Computed values

* Na2CuAlP2 (space group Ibam): DFT (PBEsol) mean linear thermal expansion coefficient at 300 K (full QHA, PBEsol) 24.7 ×10⁻⁶ K⁻¹, fraction of the positive thermal expansion canceled by negative-Grüneisen modes at 300 K (PBEsol) 0.0 %
* Ni3Al7 (space group Im-3m): PBEsol, fully quasi-harmonic mean linear thermal expansion coefficient at 300 K (full QHA, PBEsol) 11.1 ×10⁻⁶ K⁻¹
* Ta$_4$W$_3$ (space group I4/mmm): DFT (PBEsol) mean linear thermal expansion coefficient at 300 K (full QHA, PBEsol) 5.8 ×10⁻⁶ K⁻¹, fraction of the positive contribution to thermal expansion canceled by modes with negative Grüneisen parameters at 300 K (PBEsol) 0.0 %
* Li$_4$NF (space group I4$_1$/a): DFT (PBEsol) mean linear thermal expansion coefficient at 300 K (full QHA, PBEsol) 17.2 ×10⁻⁶ K⁻¹, fraction of the positive thermal expansion canceled by negative-Grüneisen modes at 300 K (PBEsol) 14 %
* V$_4$O$_7$(OH) (space group Pm): PBEsol, fully quasi-harmonic mean linear thermal expansion coefficient at 300 K (full QHA, PBEsol) 8.6 ×10⁻⁶ K⁻¹
* wulfenite (PbMoO$_4$): DFT (PBEsol) mean linear thermal expansion coefficient at 300 K (full QHA, PBEsol) 20.4 ×10⁻⁶ K⁻¹, fraction of the positive thermal expansion canceled by negative-Grüneisen modes at 300 K (PBEsol) 0.0 %; vs measured: linear thermal expansion coefficient = 18.7 10⁻⁶/K (powder, 298 to 1173 K, high-temperature X-ray diffraction)
* Cs$_2$Ba$_3$GeCl$_4$ (space group Immm): DFT (PBEsol) mean linear thermal expansion coefficient at 300 K (full QHA, PBEsol) 48.4 ×10⁻⁶ K⁻¹, fraction of the positive thermal expansion canceled by negative-Grüneisen modes at 300 K (PBEsol) 5 %
* Tl2HgSnTe4 (space group I-42m, no. 121): DFT (PBEsol) mean linear thermal expansion coefficient at 300 K (full QHA, PBEsol) 36.8 ×10⁻⁶ K⁻¹, fraction of the positive thermal expansion canceled by negative-Grüneisen modes at 300 K (PBEsol) 0.0 %